Computed values

Formula; Space group; System; Method; Remark; Result; experiment
Al₂CuNi; P4/mmm, no. 123; -; DFT (r2SCAN); -; volume 12.3 Å³/atom; -
rhombohedral Sb; -; uniaxial [11̄00] strain of +1%; DFT (PBEsol); -; "lattice constant a 4.348 Å; lattice constant c 11.03 Å; density 6.766 g/cm³; mean distance to the nearest neighbour 2.923 Å; shortest distance from Sb to its first shell of neighbours 2.923 Å; longest distance from Sb to its first shell of neighbours 3.304 Å"; "unstrained Sb (grey, R-3m): density 6.69 g/cm³; unstrained Sb (trigonal, R-3m): a = 4.307, c = 11.273 Å"
zinc-blende ZnS; -; at 5 GPa; DFT (PBEsol); -; bulk modulus 101 GPa; ZnS (zincblende, F-43m) at ambient pressure: bulk modulus 76.9 GPa (experimental value quoted from literature)
2H-AlN; -; biaxially strained by +2% in the (0001) plane; PET-OMat-S (machine-learned potential); -; "energy relative to the unstrained cell 11.43 meV/atom; mean in-plane stress, positive in tension 8.283 GPa"; -
NbC; Cmcm, no. 63; lattice parameters set to NbB values; DFT (PBE); -; calculated band gap 0.00 eV; unstrained NbC (Fm-3m): band gap 0 eV (a metal, no gap)
GaYN₂; P4̄m2, no. 115; -; PET-OMAD-S (machine-learned potential); -; lowest optical phonon at the zone centre (negative if imaginary) 159.7 cm⁻¹; -
PdHf₂; I4/mmm, no. 139; -; DFT (PBEsol); -; "resistivity times mean free path, ρλ (in the basal plane) 12.09 10⁻¹⁶ Ω m²; resistivity times mean free path, ρλ (along c) 12.35 10⁻¹⁶ Ω m²"; -
B2 PdCu; Pm-3m; -2.4% biaxial strain in the (001) plane; DFT (PBEsol); -; "mean Fermi velocity 3.603 10⁵ m/s; Drude plasma energy (mean over directions) 5.887 eV; Drude plasma energy (in the basal plane) 5.979 eV; Drude plasma energy (along c) 5.697 eV; resistivity times mean free path, ρλ (mean over directions) 8.706 10⁻¹⁶ Ω m²; resistivity times mean free path, ρλ (in the basal plane) 8.525 10⁻¹⁶ Ω m²"; -
Zn₂SrAs₂; P3̄m1, no. 164; -; HSE06@PBE; -; calculated band gap 1.09 eV; -
β-AlPt; -; -; PET-OMAD-S (machine-learned potential); -; volume 14.3 Å³/atom; -
zinc-blende SiGe; -; at 1.5 GPa; DFT (PBEsol); without LO-TO splitting; highest zone-center phonon 417 cm-1; Si0.5Ge0.5 (diamond-type random alloy, Fd-3m): highest zone-centre phonon 490 cm⁻¹ (film, 300 K, Raman scattering)
Al₂BAs₃; P3m1, no. 156; -; DFT (PBEsol); -; "density 4.042 g/cm³; mean distance to the nearest neighbour 2.267 Å; lattice constant a 3.801 Å; lattice constant c 9.509 Å; mean distance from the As site to its first shell of neighbours 2.334 Å"; -
TlScSe₂; R3̄m, no. 166; -; hybrid DFT (HSE06); -; calculated band gap 1.10 eV; -
AlGa₂InAs₄; P4̄m2, no. 115; lattice parameters set to InGa₂AlP₄ values; PBE+D3; -; electron effective mass 0.08 m_e; -
AgCu₃Br₄; Pm3̄m, no. 221; -; DFT (PBEsol); -; "shear modulus (Hill average) 13.48 GPa; Young's modulus (Hill average) 37.72 GPa; highest zone-centre vibration of the computed cell 180.4 cm⁻¹; Poisson's ratio (Hill average) 0.399; longitudinal speed of sound in a polycrystal 3.498 km/s; transverse speed of sound in a polycrystal 1.435 km/s"; -
hexagonal close-packed Y; -; biaxially strained by +0.5% in the (0001) plane; DFT (r2SCAN); without LO-TO splitting; highest zone-center phonon 159 cm-1; -